monoclinic FeCo2Se4 (C2/m, no. 12) was studied in PET-OMat-S (machine-learned potential), where its mean atomic volume equals 16.9 Å³/atom. LaGdPt2Bi2 (P-4m2) was studied in PBE, where its mean atomic volume equals 27.2 Å³/atom. Within Stillinger-Weber (force field), monoclinic Zn6TeS2Se3 (C2, no. 5) is found to have a mean atomic volume of 22.8 Å³/atom. W2Mo3 (C2/m) was studied in PBEsol, where its mean atomic volume equals 15.5 Å³/atom. tetragonal Sr2Pd4As2SbP (P4mm, no. 99) was studied in PBE, where its mean atomic volume equals 20.7 Å³/atom. orthorhombic TiMo (Cmmm, no. 65) was studied in EAM (force field) (remark: doubtful: it relaxed to a cell whose proportions differ from the given one's by over 8%), where its mean atomic volume equals 16.5 Å³/atom. rutile GeO2 was studied in PET-OMat-S (machine-learned potential), where its mean atomic volume equals 9.8 Å³/atom. Measurements on it find a volume of 9.22 Å³/atom (diffraction). Within PBE, orthorhombic HfTi2GeO8 (C222, no. 21) is found to have a mean atomic volume of 12.3 Å³/atom. monoclinic Si7Ge4Sn3 (Cm, no. 8) was studied in PBE, where its mean atomic volume equals 24.3 Å³/atom. trigonal KTlTiF6 (P3m1, no. 156) was studied in PBE, where its mean atomic volume equals 16.5 Å³/atom. monoclinic NiAl (C2/m, no. 12) was studied in PBEsol, where its mean atomic volume equals 12.2 Å³/atom. In the lab, NiAl (Pm-3m) shows a volume of 11.96 Å³/atom (diffraction). monoclinic CoNiGeSi (P21/m, no. 11) was studied in SevenNet-0 (machine-learned potential), where its mean atomic volume equals 12.6 Å³/atom. Within PBE, scheelite-type LuVO4 is found to have a mean atomic volume of 11.5 Å³/atom. Experiment gives LuVO4 (I41/amd) a volume of 12.80 Å³/atom (298 K, diffraction). zircon-type YVO4 was studied in PBEsol, where its mean atomic volume equals 13.1 Å³/atom. When it is measured, the volume is 13.28 Å³/atom (diffraction). NiAs-type PdSb was studied in PET-MAD-S 1.6 (machine-learned potential), where its mean atomic volume equals 20.8 Å³/atom. In the lab, it shows a volume of 20.10 Å³/atom (diffraction). Within SevenNet-0 (machine-learned potential), monoclinic SnGeSi2O8 (C2, no. 5) is found to have a mean atomic volume of 16.3 Å³/atom.